Calculated properties

According to hybrid DFT (HSE06), SSe2Zn3 in Cc has a calculated band-gap energy of 2.68 eV. At the DFT (r2SCAN) level, Hf4InN3 in P63/mmc shows a calculated band-gap energy of 0.00 eV. At the hybrid DFT (HSE06) level, AsSe2Te in C2/c shows a calculated band-gap energy of 1.65 eV. At the r2SCAN+rVV10 level, Ge7SnTe8 in R3m shows a calculated band-gap energy of 0.37 eV. At the an optimally tuned hybrid with spin-orbit coupling level, Ba8O24Sb4Zr3 in I4/mmm shows a calculated band-gap energy of 5.80 eV. According to evGW0, pyrite-type N2Si has a calculated band-gap energy of 7.46 eV. According to hybrid DFT (HSE06), O6RbSe2Y in Pnma has a calculated band-gap energy of 5.74 eV. At the hybrid DFT (HSE06) level, NASICON-type AgHf2O12P3 shows a calculated band-gap energy of 5.77 eV. At the DFT (r2SCAN) level, HfGe2 in Cmcm shows a calculated band-gap energy of 0.00 eV. When HfGe2 (Cmcm) is measured, the band gap is 0 eV (a metal, no gap). According to DD-r2SCANH with spin-orbit coupling, CuBe2GaS4 in I-4 has a calculated band-gap energy of 3.73 eV. According to hybrid DFT (HSE06), Ga2Mg3Se6 in R3 has a calculated band-gap energy of 2.35 eV. According to DFT (r2SCAN), AlGe6La2 in Amm2 (no spin) has a calculated band-gap energy of 0.00 eV. At the DD-RSH-CAM with spin-orbit coupling level, OSc2Se2 in C2/m shows a calculated band-gap energy of 2.29 eV. At the hybrid DFT (HSE06) level, Ga8BiAs7 in F-43m shows a calculated band-gap energy of 0.57 eV. According to DFT (r2SCAN), Nb3Fe8Al in P3m1 has a calculated band-gap energy of 0.00 eV. At the DFT (r2SCAN) level, chalcopyrite copper indium telluride shows a calculated band-gap energy of 0.43 eV. As measured, CuInTe2 (I-42d) has a band gap of 0.95 eV (chalcopyrite, 298 K). At the hybrid DFT (HSE06) level, chalcopyrite-ordered AsGa2Sb shows a calculated band-gap energy of 1.07 eV. Experimentally, GaAs0.5Sb0.5 (alloy, F-43m) has a band gap of 0.81 eV. At the evGW0 level, Li2AlF5 in Cmcm shows a calculated band-gap energy of 13.79 eV. At the hybrid DFT (HSE06) level, Cd4S3Se in Pmn21 shows a calculated band-gap energy of 2.01 eV. At the DD-r2SCANH with spin-orbit coupling level, Cu2BeGeSe4 in I-4 shows a calculated band-gap energy of 1.17 eV. At the DD-r2SCANH with spin-orbit coupling level, Ca2IN in P63/mmc shows a calculated band-gap energy of 3.84 eV. According to DFT (r2SCAN), Nb7Zr in R-3m has a calculated band-gap energy of 0.00 eV. At the evGW0 level, O7SbY3 in Cmcm shows a calculated band-gap energy of 5.78 eV. According to an optimally tuned hybrid with spin-orbit coupling, Hg3SiS2F6 in P-3m1 has a calculated band-gap energy of 5.28 eV. According to hybrid DFT (HSE06), AgBC4N4 in P-43m has a calculated band-gap energy of 5.99 eV. At the DFT (r2SCAN) level, barium zincate (BaZnO2) in P3121 shows a calculated band-gap energy of 2.86 eV. According to hybrid DFT (HSE06), AlIn2N3 in Cmc21 has a calculated band-gap energy of 2.06 eV. At the hybrid DFT (HSE06) level, monoclinic aluminum niobate shows a calculated band-gap energy of 5.12 eV. At the an optimally tuned hybrid with spin-orbit coupling level, barium copper sulfur fluoride (BaCuSF) in P4/nmm shows a calculated band-gap energy of 3.23 eV. Experimentally, BaCuSF (P4/nmm) has a band gap of 3.2 eV (P4/nmm, 298 K, bulk, undoped). According to DFT-PBEsol, BiLaSn in Cmcm has a calculated band-gap energy of 0.00 eV. At the hybrid DFT (HSE06) level, BYNO (Ba2YNbO6) in Fm-3m shows a calculated band-gap energy of 4.50 eV. Measurements on it find a band gap of 3.8 eV (powder, diffuse reflectance). According to DFT-PBEsol, Hf2N3Ti2 in C2/m has a calculated band-gap energy of 0.00 eV.